Simulation summary

PBE+D3(BJ) gives TiSnS3Se (space group P3m1, no. 156) (+1.6% (0001) biaxial strain) a volume per atom of 21.6 Å^3/atom. r2SCAN+D3(BJ) gives simple cubic Bi a volume per atom of 33.9 Å^3/atom. In the lab, Bi (R-3m) shows a volume of 35.38 Å³/atom (diffraction). SevenNet-l3i5 (machine-learned potential) gives Ge3Si7 (space group Cm, no. 8) (-1.6% strain applied along the [010] axis) a volume per atom of 21.2 Å^3/atom. PBEsol predicts that Ga4As3Sb (space group Cm, no. 8) has a volume per atom of 24.1 Å^3/atom. SevenNet-0 (machine-learned potential) predicts that CuAu-ordered Ga2PAs has a volume per atom of 22.1 Å^3/atom. PBEsol gives PtSb2 (space group P-3m1) a volume per atom of 23.2 Å^3/atom. Experiment gives PtSb2 (Pa-3) a volume of 22.28 Å³/atom (diffraction). LDA gives TiRuSi2 (space group P4/mmm, no. 123) a volume per atom of 13.1 Å^3/atom. rev-vdW-DF2 gives BaCuGaP2 (space group I-4m2, no. 119) a volume per atom of 20.5 Å^3/atom. PBE gives IrMoO5 (space group Amm2, no. 38) (+1.6% (001) biaxial strain) a volume per atom of 13.6 Å^3/atom. r2SCAN predicts that Ta2MoN3 (space group P3, no. 143) has a volume per atom of 11.2 Å^3/atom. EAM (force field) predicts that B2 PdMg has a volume per atom of 18.0 Å^3/atom. In experiments on PdMg (Pm-3m), the volume is 15.19 Å³/atom (diffraction). PBE gives B2 NiMn (space group Pm-3m) a volume per atom of 12.4 Å^3/atom. In experiments on it, the volume is 13.23 Å³/atom (diffraction). revPBE predicts that Ni2ZnGe (space group Fm-3m, no. 225) has a volume per atom of 12.5 Å^3/atom. MS2 predicts that LaAlZrO5 (space group Amm2, no. 38) (pressurized to 6 GPa) has a volume per atom of 14.6 Å^3/atom. PBE gives fresnoite (Ba2TiSi2O8) a volume per atom of 15.1 Å^3/atom. In experiments on it, the volume is 14.57 Å³/atom (diffraction). PET-OMAD-S (machine-learned potential) predicts that In4AlBN6 (space group P3m1, no. 156) has a volume per atom of 13.1 Å^3/atom. r2SCAN gives MgZnO2 (space group P3m1) a volume per atom of 11.8 Å^3/atom. PBEsol predicts that TlIn2P3 (space group P3m1, no. 156) (+1.5% strain applied along the [1-100] axis) has a volume per atom of 26.1 Å^3/atom. r2SCAN predicts that Pd (space group Fm-3m, no. 225) has a volume per atom of 15.0 Å^3/atom. In the lab, it shows a volume of 14.71 Å³/atom (diffraction). rSCAN gives 2H-SiGe a volume per atom of 21.4 Å^3/atom. r2SCAN gives Ag2Te (space group Cmce) a volume per atom of 23.9 Å^3/atom. When Ag2Te (P21/c) is measured, the volume is 22.56 Å³/atom (297 K, diffraction). r2SCAN+rVV10 gives Mg2Br3I (space group P3m1, no. 156) (pressurized to 1 GPa) a volume per atom of 27.1 Å^3/atom. PBEsol predicts that TiCoNiSi6 (space group P3m1, no. 156) (+2% strain applied along the [1-100] axis) has a volume per atom of 13.9 Å^3/atom. PBE+D3(BJ) predicts that Ti4ZrS2Se8 (space group P-3m1, no. 164) (pressurized to 6 GPa) has a volume per atom of 18.6 Å^3/atom.